Within DFT-LDA, a neutral F interstitial (Fᵢ) in monoclinic K₂Li₂PbO₄ (space group C2/m, No. 12) (relative to the pure elements, supercell of 27 atoms) (remark: doubtful: it includes the strain energy of another functional's geometry) is found to have a defect formation energy of -0.99 eV. Within HSE06 hybrid DFT, a Ge dopant on an Al site (GeAl) in tetragonal Ag₂TlAlS₄ (space group I-4, No. 82) (1 of 4 replaced) is found to have a calculated largest spacing between adjacent energy levels near the Fermi level of 1.196 eV. trigonal GaAl₃As₃Sb (space group P3m1, No. 156) was studied in HSE06 hybrid DFT, where its calculated minimum direct band gap equals 0.886 eV. Within PET-OMat-S (machine-learned potential), tetragonal Nb₅W₃ (space group P4/mmm, No. 123) is found to have an arithmetic mean of the Voigt and Reuss shear moduli of 41.81 GPa, a Young's modulus E in the Hill approximation of 117.5 GPa, an elastic stiffness coefficient c11 of 302.4 GPa, an elastic stiffness coefficient c12 of 163.9 GPa, an elastic stiffness coefficient c13 of 160.1 GPa and an elastic stiffness coefficient c33 of 293.4 GPa. Within DFT (PBEsol), a (0001) thin film of Sc₄Pd₂Ag (~15 Å thick, indexed on the ordered crystal's axes, outermost Sc replaced by Lu) is found to have a density of states within about 0.2 eV of the Fermi energy of 0.893 states/eV per atom. An As dopant on an O site (AsO) (next to 1 Ga and 1 Ta) in orthorhombic Ba₄GaTaO₈ (space group Cmmm, No. 65) (1 of 24 replaced) was studied in PBE0 (remark: doubtful), where its calculated largest spacing between adjacent energy levels near the Fermi level equals 2.182 eV. Within DFT (PBEsol), the tetragonal Ga₂SbS₄(1 0 0) surface (space group I4/m, No. 87) (3.6 Å thick) is found to have a surface energy γ of 0.42 J/m^2. Within r2SCAN meta-GGA, the trigonal MgCd₃S₃Se(11-20) surface (space group P3m1, No. 156) (10.4 Å thick) is found to have a calculated minimum direct band gap of 2.229 eV. Within r2SCAN meta-GGA, monoclinic Zn₂Hg₃SeTe₄ (space group C2, No. 5) is found to have an average nearest-neighbor distance around Zn (CN = 4) of 2.612 Å and an average nearest-neighbor distance around Hg (CN = 4) of 2.813 Å. the tetragonal Nb₂MoNi(1 1 0) surface (space group P4/mmm, No. 123) (4.5 Å thick) was studied in HISS, where its workfunction equals 4.34 eV. A Pb dopant on a Sn site (PbSn) in orthorhombic Sc₅Ga₂Sn (space group Fmmm, No. 69) (1 of 4 replaced) was studied in HSE06 hybrid DFT, where its density of states within about 0.4 eV of the Fermi energy equals 0.609 states/eV per atom. Neutral W on the Ir site (WIr) (site 3 of 3) in orthorhombic WIr₂Co (space group Amm2, No. 38) (32-atom supercell) was studied in r2SCAN meta-GGA, where its density of states within about 0.4 eV of the Fermi energy equals 0.530 states/eV per atom, its near-EF spin polarization equals 4.12 % and its largest atomic spin magnetic moment equals 1.528 Bohr magnetons. Within HSE12, a neutral Pd-site vacancy (VPd) in cubic IrPdSi (space group F-43m, No. 216) (48-atom supercell) is found to have a density of states within about 0.4 eV of the Fermi energy of 0.293 states/eV per atom. Within DFT-LDA, YIr2O6 (space group P-31m) (remark: not the ground state) is found to have a density of states within about 0.2 eV of the Fermi energy of 1.232 states/eV per atom and a largest atomic spin magnetic moment of 0.004 Bohr magnetons. Within rVV10, a Bi dopant on a Te site (BiTe) (site 1 of 4) in hexagonal InAl₃Te₄ (space group P6₃mc, No. 186) (1 of 24 replaced) (remark: doubtful: the moment doesn't fit the electron count, so bands are partly filled on this k-mesh) is found to have a total spin magnetic moment of the cell of 0.556 Bohr magnetons and a largest atomic spin magnetic moment of 0.063 Bohr magnetons. An In dopant on a Ga site (InGa) in rock-salt GaTe (space group Fm-3m, No. 225) (1 of 27 replaced) was studied in r2SCAN+SOC (remark: doubtful: it includes the strain energy of another functional's geometry), where its energy of substitution equals -0.30 eV. A Te dopant on a S site (TeS) in hexagonal β-CuCNS (1 of 8 replaced) was studied in HSE06 hybrid DFT, where its calculated largest spacing between adjacent energy levels near the Fermi level equals 3.008 eV and its calculated ε(lowest unoccupied) − ε(highest occupied) equals 3.008 eV. As measured, undoped CuCNS (P63mc) has a band gap of 3.6 eV. rhombohedral Cs₂K₂CdP₂ (space group R-3m, No. 166) was studied in mBEEF, where its hole effective mass mh* harmonically averaged over directions equals 1.735 m0. Within HSE06 hybrid DFT, the tetragonal WRh₈(1 1 0) surface (space group I4/mmm, No. 139) (11.4 Å thick) is found to have a density of states within about 0.2 eV of the Fermi energy of 0.855 states/eV per atom. Within DFT (PBEsol), monoclinic Ni₂Cu₃AlIn₄ (space group Cm, No. 8) is found to have a density of states within about 0.4 eV of the Fermi energy of 0.327 states/eV per atom and an excess enthalpy over a mechanical mixture of Cm Ni₂Cu₃Al₅ and Cm Ni₂Cu₃In₅ of 7.289 meV atom⁻¹. Within r2SCAN+rVV10, tetragonal V₃Ru₄Ni (space group I4/mmm, No. 139) is found to have a density of states within about 0.2 eV of the Fermi energy of 0.965 states/eV per atom. Within r2SCAN meta-GGA, the cubic HgSnBi₂(1 1 0) surface (space group Fm-3m, No. 225) (10.8 Å thick) (remark: doubtful) is found to have a density of states within about 0.2 eV of the Fermi energy of 0.489 states/eV per atom. the tetragonal MgNb₂Ir₃(1 0 1) surface (space group P4/mmm, No. 123) (11.3 Å thick) was studied in rVV10, where its workfunction equals 4.46 eV. Within DFT (PBEsol), monoclinic MnFeB₈ (space group P2/m, No. 10) is found to have a bulk elastic modulus of 290 GPa. A Sc dopant on a Ta site (ScTa) (next to 5 Se and 1 Te) in monoclinic Ta₂W₂Se₇Te (space group Pm, No. 6) (1 of 4 replaced) was studied in PET-OMat-S (machine-learned potential) (remark: doubtful: it includes the strain energy of another functional's geometry), where its energy of substitution equals -0.26 eV. rhombohedral CaAl₂B₂O₇ (space group R-3c, No. 167) was studied in BEEF-vdW, where its conduction-band effective mass equals 0.56 m0. The (110) surface of Ag7Cu3 (space group P4/mmm) (6.0 Å film) was studied in HSE06 hybrid DFT, where its workfunction equals 4.24 eV. the corundum-type In₂O₃(11-20) surface (space group R-3c, No. 167) (11.0 Å thick) was studied in DFT-LDA, where its electron affinity equals 6.28 eV. When In2O3 (Ia-3) is measured, the electron affinity is 4.5 eV. Within MS-PBEl, orthorhombic SrMg₂CrN₄ (space group Pmn2₁, No. 31) (remark: doubtful: it includes the strain energy of another functional's geometry) is found to have an E_form of -0.62 eV/atom. trigonal LiZrMn₂Se₆ (space group P-3m1, No. 164) was studied in r2SCAN+rVV10, where its density of states within about 0.4 eV of the Fermi energy equals 0.302 states/eV per atom, its near-EF spin polarization equals 90.75 % and its largest atomic spin magnetic moment equals 3.778 Bohr magnetons. Within N12, the tetragonal La₃Cu₄P₄O₂(1 0 1) surface (space group I4/mmm, No. 139) (3.9 Å thick) is found to have a density of states within about 0.2 eV of the Fermi energy of 0.262 states/eV per atom. A neutral H interstitial (Hᵢ) in trigonal Zn₃SSe₂ (space group P3m1, No. 156) (relative to the pure elements, supercell of 36 atoms) was studied in BLYP (remark: doubtful: it includes the strain energy of another functional's geometry), where its defect formation energy equals 2.59 eV.